At the DFT-LDA level, GaGe2SbTe5 [P3m1, trigonal] (remark: doubtful: it includes the strain energy of another functional's geometry) shows an enthalpy of formation of -0.1 eV/atom. At the r2SCAN meta-GGA level, HfSiTe [P4/nmm] shows a calculated energy band gap of 0.0 eV. In experiments on Ta (Im-3m), the C44 is 82 GPa (bcc). At the r2SCAN meta-GGA level, body-centered cubic Ta shows an elastic stiffness coefficient c44 of 73.11 GPa. At the DFT-LDA level, Sn3Si7 [R3m] (+0.75% biaxial strain in the (0001) plane) shows a V/N of 24 Å3/atom. According to PET-MAD-S 1.6 (machine-learned potential), InAlNSb [Cm] has an enthalpy of formation of -0.3 eV/atom. In the lab, Bi2OSr4 (I4/mmm) shows a = 4.995 Å (single crystal, 298 K, single-crystal X-ray diffraction). According to DFT (PBE), Bi2OSr4 [I4/mmm, tetragonal] has a density ρ of 5.761 g/cm³, a mean nearest-neighbour distance of 2.907 Å, a lattice parameter a of 5.057 Å, a c-axis lattice parameter of 17.68 Å and an average distance from the Bi site to its 9 nearest neighbors of 3.553 Å. At the DFT-LDA level, Ba3O9SnTi2 [Cmmm, orthorhombic] (remark: doubtful: it includes the strain energy of another functional's geometry) shows an enthalpy of formation of -3.2 eV/atom. As measured, NiSi2 (Fm-3m) has a density of 4.828 g/cm³ (X-ray) and a = 5.395 Å (fluorite). At the DFT (PBEsol) level, NiSi2 [Fm-3m] shows a density ρ of 4.870 g/cm³, a mean nearest-neighbour distance of 2.334 Å, a lattice parameter a of 5.391 Å and an average distance from the Ni site to its 8 nearest neighbors of 2.334 Å. At the MACE-MPA-0 (machine-learned potential) level, Ti3Co3SiGe2 [P-62m] (P-62m order with 67% unlike pairs) shows a V/N of 13 Å3/atom. According to vdW-DF, PtS8Sn3 [R-3m, rhombohedral] (under biaxial strain of +1.6% in the (0001) plane, other dimensions fixed) has a lowest optical-branch frequency at the BZ center (negative for an imaginary mode) of 66.69 cm-1. According to DFT-LDA, As2Cl12Cs4Mn [R-3m, rhombohedral] has a largest atomic spin magnetic moment of 4.628 μB. According to DFT (PBEsol), MnS [P6_3/mmc, hexagonal] (shear strain of +3.38% between the [1-100] and [0001] directions) has a total magnetic moment per atom of 0.0 μB per atom. According to rigid-ion Morse (force field), TiGeO4 [P-421m] (-0.75% biaxial strain in the (001) plane) has a strain energy of 1.718 meV per atom and a mean in-plane stress σ∥ (positive = tensile) of -3.668 GPa. At the DFT (PBE) level, ScCd2 [I41/amd] shows a V/N of 22 Å3/atom. According to r2SCAN meta-GGA, MoPt2Si3 [Pmc2_1, orthorhombic] (ε_[100] = +3%, uniaxial) has an electronic DOS in a window of about ±0.4 eV centered on the Fermi energy of 0.191 states/eV per atom, a strain energy of 9.903 meV per atom and an applied uniaxial stress (σ > 0 for tension) of 7.110 GPa. At the CHGNet 0.3.0 (machine-learned potential) level, AgNi [P4/mmm, tetragonal] (ε_[001] = +2.4%, uniaxial) shows a strain energy of 2.655 meV per atom and an applied uniaxial stress (σ > 0 for tension) of 2.408 GPa. When NiFe (P4/mmm) is measured, the volume is 11.49 Å³/atom (diffraction). At the DFT (PBEsol) level, L10 NiFe [P4/mmm] shows a V/N of 11 Å3/atom. According to PBE+D3(BJ), NbS8TaW2 [P1, triclinic] (-1% (100) biaxial strain) (remark: doubtful: it relaxed to a cell whose proportions differ from the given one's by over 8%) has a V/N of 18 Å3/atom. At the DFT-LDA level, NbO8TiV2 [Cmmm, orthorhombic] (+2.4% (100) biaxial strain) shows an electronic DOS in a window of about ±0.4 eV centered on the Fermi energy of 0.483 states/eV per atom, a spin polarization near EF of 91.70 % and a largest atomic spin magnetic moment of 1.341 μB. At the SevenNet-l3i5 (machine-learned potential) level, Ru [Fm-3m] shows a largest normal-mode wavenumber at the simulation cell's Brillouin-zone center of 157.4 cm-1. According to RPBE, CrO3V [R-3, rhombohedral] has an electronic DOS in a window of about ±0.2 eV centered on the Fermi energy of 0.525 states/eV per atom, a spin polarization near EF of -99.99 % and a largest atomic spin magnetic moment of 2.580 μB. At the PW91 level, Ag3Au5Sn8 [P-3m1, trigonal] (remark: doubtful: it includes the strain energy of another functional's geometry) shows an enthalpy of formation of -0.1 eV/atom. At the MACE-MPA-0 (machine-learned potential) level, Ge4Ir3La2Mn3 [P2/m, monoclinic] (+0.75% (001) biaxial strain) shows a V/N of 18 Å3/atom. At the SCAN level, GeHfNiSi [Pm, monoclinic] shows an electronic DOS in a window of about ±0.2 eV centered on the Fermi energy of 0.487 states/eV per atom.